DFT results

WFe (Cmmm) by r²SCAN => calculated band gap 0.00 eV
cubic titania (TiO$_{2}$) (Pn-3m) by DD-r²SCANH => calculated band gap 4.91 eV; vs measured: TiO2 (phase not stated): band gap 3.2 eV
Sc2Ta2N (P4/nmm) by r²SCAN => energy above competing phases 63 meV/atom, cohesive energy 6.57 eV/atom, states at Fermi level 0.84 per eV per atom
monoclinic AcS$_{2}$ (C2/m) by r²SCAN => density 5.86 g/cm³, energy above competing phases 78 meV/atom, cohesive energy 5.23 eV/atom
Y2Mn2O5 (Pnma) by r²SCAN+U => density 5.10 g/cm³, energy above competing phases 95 meV/atom
V8MoGe (P2/m), (001) surface by r²SCAN => work function 4.28 eV
rhombohedral Bi$_{2}$TeSe$_{6}$ (R-3m) by r²SCAN+rVV10 => calculated band gap 0.00 eV
(118) tetragonal Mo$_{3}$Mn surface (P4/mmm) by r²SCAN => surface energy 2.76 J/m²
tetragonal YCo$_{2}$ (I4$_{1}$/amd) by r²SCAN => volume 17.4 Å³ per atom; vs measured: YCo2 (Fd-3m): volume 15.65 Å³/atom (diffraction)
cubic Li$_{2}$PmTl (Fm-3m) by r²SCAN+rVV10 => density 7.36 g/cm³, states at Fermi level 0.197 per eV per atom
monoclinic Sn$_{3}$MoO$_{6}$ (P2$_{1}$/c) by r²SCAN => density 6.06 g/cm³, energy above competing phases 17 meV/atom, cohesive energy 4.98 eV/atom, states at Fermi level 0.06 per eV per atom
orthorhombic ordered Sn$_{0.25}$Ge$_{0.75}$O$_{2}$ (Immm) by r²SCAN => density 6.42 g/cm³, energy above competing phases 42 meV/atom, cohesive energy 4.92 eV/atom
orthorhombic Mg$_{2}$(CH$_{2}$O$_{2}$N)(BO$_{3}$) (Ama2) by r²SCAN => formation energy -1.91 eV per atom
tetragonal cuprous ferrite (CuFeO$_{2}$) (I-4m2) by r²SCAN+U => density 4.43 g/cm³; vs measured: CuFeO2 (delafossite, R-3m): density 5.41 g/cm³ (natural mineral)
tetragonal HfCrSn$_{2}$ (P4/nmm) by r²SCAN => formation energy -0.17 eV per atom
monoclinic MnGa$_{2}$Si$_{3}$ (Cm) by r²SCAN => volume 15.4 Å³ per atom
Pd5TlGe (P4/mmm) by r²SCAN => formation energy -0.37 eV per atom
monoclinic GeTeS (C2/c) by r²SCAN+rVV10 => formation energy -0.06 eV per atom
hexagonal Co$_{2}$BeZn (P-6m2) by r²SCAN (remark: the magnetic order is undecided) => largest atomic moment 1.76 μB, magnetisation 0.00 T, size of the spin polarisation at Fermi level 0.00 %, lead of parallel spins over the best other order -1 meV per magnetic atom
orthorhombic NaRu$_{2}$O$_{4}$ (Pnma) by r²SCAN => bulk modulus 174 GPa
CsClO4 (Pnma) by r²SCAN => formation energy -0.75 eV per atom; vs measured: formation enthalpy -443.1 kJ/mol, or -0.7654 eV/atom (298.15 K, evaluated thermochemical table)
Ag2ScSbO5 (P3) by r²SCAN+rVV10 => density 6.48 g/cm³, energy above competing phases 53 meV/atom, cohesive energy 4.81 eV/atom
rhombohedral MnSc$_{2}$HfSe$_{6}$ (R3) by r²SCAN+rVV10 => density 5.60 g/cm³, energy above competing phases 9 meV/atom, cohesive energy 5.11 eV/atom
rhombohedral Hf$_{2}$NbCrC$_{4}$ (R-3m) by r²SCAN => shear modulus 192 GPa, Young's modulus 458 GPa